{"formula": "cubic ReO3", "case": "at 5 GPa", "xc": "AM05", "remark": "doubtful", "mean density of states in a window of roughly ±0.2 eV centred on EF [states/eV per atom]": 0.213}
{"formula": "Pb4S2SeTe", "sg": "Pm, no. 6", "case": "+2.25% biaxial strain in the (100) plane", "xc": "LDA", "strain energy Es [meV/atom]": 5.913, "average in-plane stress (σxx + σyy)/2 (tensile > 0) [GPa]": 1.449}
{"formula": "zinc blende HgTe", "xc": "PBE", "remark": "without LO-TO splitting", "ω_max(Γ) [cm^-1]": 97, "observed": "HgTe (zinc blende, F-43m): highest zone-centre phonon = 116 cm⁻¹ (film, 1.5 K, resonant Raman scattering)"}
{"formula": "anti-K2NiF4-type Ba4Sb2O", "case": "+3% uniaxial strain along [110]", "xc": "PBE0@PBE", "theoretical direct gap Eg,dir [eV]": 1.877}